We ran HSE06+D3(BJ) on HfSnPtSe6 [Cm] and found that its theoretical band gap is 1.11 eV.
We ran DFT-PBEsol on CaMgPO4F [C2/c] (+2.25% shear strain between [100] and [010]) and found that its energy relative to the unstrained cell is 0.261 meV/atom and its shear stress is 0.730 GPa.
We ran SevenNet-l3i5 (machine-learned potential) on Ba2Nb2O7 [C2/m] (at 8 GPa) and found that its lowest optical phonon at the zone centre (negative if imaginary) is -78.49 cm⁻¹.
When Au2In3Ag [R3m] is calculated with TPSS, the density of states within about 0.2 eV of the Fermi level is 0.332 states/eV per atom.
We ran BEEF-vdW on InZnAs2 [P2/m] (on the lattice of InAuAs2) and found that its density of states within about 0.2 eV of the Fermi level is 0.473 states/eV per atom and its mean Fermi velocity is 6.551 10⁵ m/s.
We ran DFT-PBEsol on TaV2C [P63/mmc] and found that its lowest optical phonon at the zone centre (negative if imaginary) is -62.63 cm⁻¹.
When BeCd2Zn2Te5 [R3m] is calculated with PET-OMat-S (machine-learned potential), the bulk modulus is 40 GPa.
We ran DFT-r2SCAN on CsAgC2 [C2/m] and found that its theoretical band gap is 2.61 eV.
We ran PBE0 on KZn2BO3Cl2 [R32] (remark: without LO-TO splitting) and found that its top optical phonon is 1285 cm⁻¹.
We ran DFT-PBEsol on NbTiGe [I4/mmm] and found that its energy of formation is -0.57 eV per atom.
We ran r2SCAN+D3(BJ) on Zn6S5Se [P31m] and found that its volume is 19.8 Å³ per atom.
When MnAgZnIn [P4mm] is calculated with PET-OMat-S (machine-learned potential) (remark: doubtful: it relaxed to a cell whose proportions differ from the given one's by over 8%; without LO-TO splitting), the top optical phonon is 198 cm⁻¹.
We ran PET-MAD-S 1.6 (machine-learned potential) on MoP [P-6m2] and found that its volume is 14.4 Å³ per atom. Measurements on it find a volume of 14.35 Å³/atom (diffraction).
When KNaCu2Se2 [P-3m1] is calculated with DFT (LDA), the lowest optical phonon at the zone centre (negative if imaginary) is 52.11 cm⁻¹.
When CsKCd2P2 [P-3m1] is calculated with DFT-HSE06, the theoretical band gap is 0.93 eV.
When CaInAsO [P6_3mc] is calculated with DFT-r2SCAN (remark: without LO-TO splitting), the top optical phonon is 564 cm⁻¹.